compound & space group & system & experimental value & method & result \\
\hline
cubic KH & Fm$\bar{3}$m & - & - & LDA & Poisson's ratio ν$_{H}$ in the Hill approximation 0.211; longitudinal wave speed c$_{L}$ in a polycrystal 4.597 km/s; isotropic aggregate V$_{S}$ 2.783 km/s; Θ$_{D}$ (elastic) 334.8 K \\
beta-SiC & - & - & Poisson's ratio = 0.16 (beta, ceramic, sintered, about 93% dense), Vickers hardness = 23 GPa (load 2 N), longitudinal speed of sound = 11.2 km/s (cubic), Debye temperature = 1200 K (3C, quoted as acoustic-phonon Debye temperature, approximate); SiC (phase not stated): transverse speed of sound = 7220 m/s (ceramic, sintered, high density plate, ultrasound) & PBEsol & Poisson's ratio ν$_{H}$ in the Hill approximation 0.169; Vickers hardness (empirical model) 28.37 GPa; longitudinal wave speed c$_{L}$ in a polycrystal 12.10 km/s; isotropic aggregate V$_{S}$ 7.637 km/s; Θ$_{D}$ (elastic) 1149 K \\
Si & - & - & Poisson's ratio = 0.28 (diamond cubic, 300 K, (100) orientation), Knoop hardness = 1150 kgf/mm² (diamond, 300 K), longitudinal speed of sound = 8.95 km/s (298 K, isotropic average from elastic moduli), transverse speed of sound = 5.84 km/s (approximate, anisotropic), Debye temperature = 645 K (diamond, 300 K) & PBEsol & Poisson's ratio ν$_{H}$ in the Hill approximation 0.231; Vickers hardness (empirical model) 9.304 GPa; longitudinal wave speed c$_{L}$ in a polycrystal 8.696 km/s; isotropic aggregate V$_{S}$ 5.145 km/s; Θ$_{D}$ (elastic) 624.7 K \\
InSb & - & - & Poisson's ratio = 0.298 (isotropic average of measured elastic constants), longitudinal speed of sound = 3.8 km/s, transverse speed of sound = 1.91 km/s (293 K), Debye temperature = 202 K & PBEsol & Poisson's ratio ν$_{H}$ in the Hill approximation 0.294; longitudinal wave speed c$_{L}$ in a polycrystal 3.505 km/s; isotropic aggregate V$_{S}$ 1.892 km/s; Θ$_{D}$ (elastic) 192.8 K \\
B1 MgSe & - & - & - & PBEsol & Poisson's ratio ν$_{H}$ in the Hill approximation 0.223; longitudinal wave speed c$_{L}$ in a polycrystal 5.427 km/s; isotropic aggregate V$_{S}$ 3.241 km/s; Θ$_{D}$ (elastic) 392.1 K \\
B1 KI & - & - & Poisson's ratio = 0.288 (rock salt, single crystal, 298 K, Hill average of single-crystal constants, ultrasonic pulse), longitudinal speed of sound = 2.623 km/s, transverse speed of sound = 1.382 km/s (rock salt, single crystal, 295 K, Hill average of single-crystal constants, ultrasonic pulse), Debye temperature = 132 K (rocksalt, calorimetric, low-temperature limit) & PBEsol & Poisson's ratio ν$_{H}$ in the Hill approximation 0.285; longitudinal wave speed c$_{L}$ in a polycrystal 2.526 km/s; isotropic aggregate V$_{S}$ 1.384 km/s; Θ$_{D}$ (elastic) 131.0 K \\
TiMoCu2 & Pmmm & - & - & r2SCAN & Poisson's ratio ν$_{H}$ in the Hill approximation 0.376; longitudinal wave speed c$_{L}$ in a polycrystal 5.372 km/s; isotropic aggregate V$_{S}$ 2.399 km/s; Θ$_{D}$ (elastic) 336.9 K \\
rock-salt SrS & Fm$\bar{3}$m & (001) biaxial strain, ε = +2.4% & - & PBEsol & Poisson's ratio ν$_{H}$ in the Hill approximation 0.211; longitudinal wave speed c$_{L}$ in a polycrystal 4.911 km/s; isotropic aggregate V$_{S}$ 2.972 km/s; Θ$_{D}$ (elastic) 323.4 K \\
rock-salt KF & - & - & Poisson's ratio = 0.28, longitudinal speed of sound = 4.64 km/s (at 298 K), transverse speed of sound = 2.609 km/s (rock salt, 298 K, Hill average of single-crystal constants, ultrasonic pulse), Debye temperature = 336 K (from elastic constants at 4.2 K) & PBEsol & Poisson's ratio ν$_{H}$ in the Hill approximation 0.272; longitudinal wave speed c$_{L}$ in a polycrystal 4.759 km/s; isotropic aggregate V$_{S}$ 2.665 km/s; Θ$_{D}$ (elastic) 332.7 K \\
rock-salt CsCl & Fm-3m & - & CsCl (CsCl type, Pm-3m): longitudinal speed of sound = 2.809 km/s (298 K, Hill average from single-crystal constants, ultrasonic pulse), transverse speed of sound = 1.576 km/s (293 K, Hill average from single-crystal constants, ultrasonic pulse); CsCl (Pm-3m): Debye temperature = 175 K (from measurements near half the Debye temperature); CsCl (cubic, Pm-3m): Poisson's ratio = 0.27 (polycrystal, 293 K) & PBEsol & Poisson's ratio ν$_{H}$ in the Hill approximation 0.304; longitudinal wave speed c$_{L}$ in a polycrystal 2.647 km/s; isotropic aggregate V$_{S}$ 1.405 km/s; Θ$_{D}$ (elastic) 135.5 K \\
zinc-blende GaP & F-43m & - & Poisson's ratio = 0.31 (single crystal), longitudinal speed of sound = 6.32 km/s (298 K), transverse speed of sound = 3.75 km/s, Debye temperature = 445 K (zincblende) & PBEsol & Poisson's ratio ν$_{H}$ in the Hill approximation 0.241; longitudinal wave speed c$_{L}$ in a polycrystal 6.115 km/s; isotropic aggregate V$_{S}$ 3.573 km/s; Θ$_{D}$ (elastic) 434.1 K \\
fluorite CdF$_{2}$ & Fm$\bar{3}$m & constrained to the HgF$_{2}$ lattice & unstrained CdF2 (fluorite, Fm-3m): Poisson's ratio = 0.358 (295 K, Hill average of single-crystal constants, ultrasonic pulse), longitudinal speed of sound = 4.838 km/s (295 K, Hill average of single-crystal constants, ultrasonic pulse), transverse speed of sound = 2.26 km/s (295 K, Hill average of single-crystal constants, ultrasonic pulse), Debye temperature = 328.5 K (calorimetric) & PBEsol & Poisson's ratio ν$_{H}$ in the Hill approximation 0.371; longitudinal wave speed c$_{L}$ in a polycrystal 4.069 km/s; isotropic aggregate V$_{S}$ 1.844 km/s; Θ$_{D}$ (elastic) 255.5 K \\
zinc-blende BP & F-43m & at 5 GPa & BP (F-43m) at ambient pressure: Poisson's ratio = 0.19, Debye temperature = 985 K & PBEsol & Poisson's ratio ν$_{H}$ in the Hill approximation 0.153; longitudinal wave speed c$_{L}$ in a polycrystal 11.57 km/s; isotropic aggregate V$_{S}$ 7.407 km/s; Θ$_{D}$ (elastic) 1082 K \\
cubic BAs & - & (001) biaxial strain, ε = -1.2% & unstrained BAs (cubic, F-43m): Poisson's ratio = 0.22; unstrained BAs (zincblende, F-43m): Debye temperature = 800 K & PBEsol & Poisson's ratio ν$_{H}$ in the Hill approximation 0.164; longitudinal wave speed c$_{L}$ in a polycrystal 7.844 km/s; isotropic aggregate V$_{S}$ 4.972 km/s; Θ$_{D}$ (elastic) 685.3 K \\
A15 V3Si & Pm-3n & - & Poisson's ratio = 0.298, longitudinal speed of sound = 7.12 km/s (by ultrasound), transverse speed of sound = 3.82 km/s (by ultrasound), Debye temperature = 420 K (A15, approximate) & PBEsol & Poisson's ratio ν$_{H}$ in the Hill approximation 0.420; longitudinal wave speed c$_{L}$ in a polycrystal 6.531 km/s; isotropic aggregate V$_{S}$ 2.421 km/s; Θ$_{D}$ (elastic) 352.1 K \\
rock-salt CaTe & - & - & - & rev-vdW-DF2 & Poisson's ratio ν$_{H}$ in the Hill approximation 0.232; longitudinal wave speed c$_{L}$ in a polycrystal 4.115 km/s; isotropic aggregate V$_{S}$ 2.430 km/s; Θ$_{D}$ (elastic) 252.1 K \\